Calculations on AlGa2As3 (I-4m2) (+1.5% uniaxial deformation along [100]) with PBE yield a calculated lowest direct band-gap energy E_dir of 0.799 eV.

Calculations on purple plague (Al2Au) (Fm-3m) (ε_biax = -1% in the (001) plane) with r²SCAN yield a phonon resistivity ρph perpendicular to c at T = 300 K of 6.001 μΩ-cm, a phonon-limited resistivity along the c axis at 300 K of 5.844 μΩ-cm, an electron-phonon interaction constant lambda of 0.347 and an electron mean free path at 300 K of 18.51 nm. As measured, unstrained Al2Au (Fm-3m) has a resistivity of 8 μΩ cm (295 K, quoted from Jan et al.). As measured, unstrained Al2Au (face-centred cubic, Fm-3m) has a resistivity of 7.9 μΩ cm.

Calculations on CsCl-type AlRh with PBEsol yield a unit-cell parameter a of 2.972 Å, a density ρ of 8.216 g/cm³ and an average nearest-neighbor distance of 2.574 Å. In the lab, it shows a = 2.99 Å (CsCl type) and a density of 8.1 g/cm³ (X-ray).

With LAK, we obtain for CdHgTe2 (P-4m2) a calculated energy gap of 0.16 eV.

Calculations on Al2Hf (P6/mmm) with PW91 (remark: doubtful) yield an electronic DOS in a window of about ±0.2 eV centered on the Fermi energy of 0.477 states/eV per atom.

With PBEsol, we obtain for IrCu (P4/mmm) an electronic DOS in a window of about ±0.4 eV centered on the Fermi energy of 1.327 states/eV per atom and a mixing energy relative to Ir and Cu in the Fm-3m structure of 274.2 meV/atom.

Calculations on TaTiC2 (R-3m) with LDA (remark: doubtful: it includes the strain energy of another functional's geometry) yield an E_form of -0.86 eV per atom.

With PBE, we obtain for InScN2 (P4/mmm) (remark: doubtful) a hole effective mass mh* harmonically averaged over directions of 0.528 mₑ.

Calculations on Ca3BN3 (P4/mmm) (ε_biax = -1.2% in the (001) plane) with SevenNet-l3i5 (machine-learned potential) (remark: without LO-TO splitting) yield a highest-frequency Γ mode without LO–TO splitting of 1731 cm^-1.

Calculations on AgI (F-43m) with PET-OMAD-S (machine-learned potential) yield a bulk modulus of 32 GPa. Measurements on it find a bulk modulus of 24.3 GPa (zincblende).

Calculations on rock-salt NaCl (Fm-3m) (at 6 GPa) with PBEsol yield a unit-cell parameter a of 5.309 Å, a density ρ of 2.594 g/cm³, an average nearest-neighbor distance of 2.655 Å, a smallest first-neighbour distance of sodium of 2.655 Å, a longest Na–neighbour distance in the first coordination sphere of 2.655 Å and a relative volume change of -14.28 %. As measured, NaCl (Fm-3m) at ambient pressure has a = 5.63 Å (X-ray diffraction). As measured, NaCl (rock salt, Fm-3m) at ambient pressure has a density of 2.17 g/cm³.

Calculations on ZnSiN2 (R3m) (-0.75% biaxial strain in the (0001) plane) with PBE+D3(BJ) yield a relative change in the (0001) interplanar spacing of 0.374 %.

Calculations on Al3Pt2 (P-3m1) with PBEsol yield an out-of-plane (c-axis) ρλ product of 27.57 10⁻¹⁶ Ω m².

With PBEsol, we obtain for ZnK4As2 (R-3m) (ε_biax = +1% in the (0001) plane) a unit-cell parameter a of 5.744 Å, a c-axis length of 26.62 Å, a density ρ of 2.433 g/cm³, an average nearest-neighbor distance of 2.901 Å, a smallest first-neighbour distance of zinc of 2.291 Å and a longest Zn–neighbour distance in the first coordination sphere of 2.291 Å. As measured, unstrained ZnK4As2 (R-3m) has a = 5.753, c = 26.866 Å (293 K, diffraction).

With revPBE+D3, we obtain for zinc-blende AlP (ε_biax = +0.5% in the (001) plane) a hole effective mass mh* harmonically averaged over directions of 0.344 mₑ, a strain energy of 0.420 meV/atom and a mean biaxial stress (tension positive) of 0.625 GPa.

Calculations on CaP6 (Pm-3m) with LDA (remark: doubtful: it includes the strain energy of another functional's geometry) yield an E_form of 0.63 eV per atom.

Calculations on B2NP (P3m1) (+5.4% [11-20]/[1-100] shear strain) with PBEsol yield an average nearest-neighbor distance of 1.669 Å, a smallest first-neighbour distance of boron of 1.589 Å and a longest B–neighbour distance in the first coordination sphere of 1.815 Å.

With PBE, we obtain for rock-salt NaF (Fm-3m) a bulk modulus of 45 GPa. Measurements on it find a bulk modulus of 46.5 GPa (NaCl structure, 298 K, adiabatic).

With PBEsol, we obtain for A15 V3As (Pm-3n) a density ρ of 7.399 g/cm³, an average nearest-neighbor distance of 2.407 Å, a unit-cell parameter a of 4.676 Å and a ⟨dNN⟩ (As site, 12-fold coordination) of 2.614 Å. When it is measured, a = 4.74 Å (Cr3Si type).

Calculations on NbZr2B6 (R-3m) with PET-OMAD-S (machine-learned potential) yield an E_form of -1.00 eV per atom.

With LDA, we obtain for TiTaAl2 (P4/mmm) a cell volume per atom of 15.7 Å3/atom.

Calculations on defect chalcopyrite Ga2CdTe4 with PBEsol yield a unit-cell parameter a of 6.103 Å, a c-axis length of 11.79 Å, a density ρ of 5.763 g/cm³ and an average nearest-neighbor distance of 2.659 Å. Experiment gives it a = 6.093, c = 11.81 Å (thiogallate) and a density of 5.77 g/cm³ (defect chalcopyrite).

Calculations on hcp Ru (P6_3/mmc) (pressure: 9 GPa) with PET-OMAD-S (machine-learned potential) (remark: without LO-TO splitting) yield a highest-frequency Γ mode without LO–TO splitting of 272 cm^-1.

Calculations on B2 InY (Pm-3m) with WC yield an electronic DOS in a window of about ±0.2 eV centered on the Fermi energy of 0.495 states/eV per atom and a ⟨vF⟩ of 4.241 10⁵ m/s.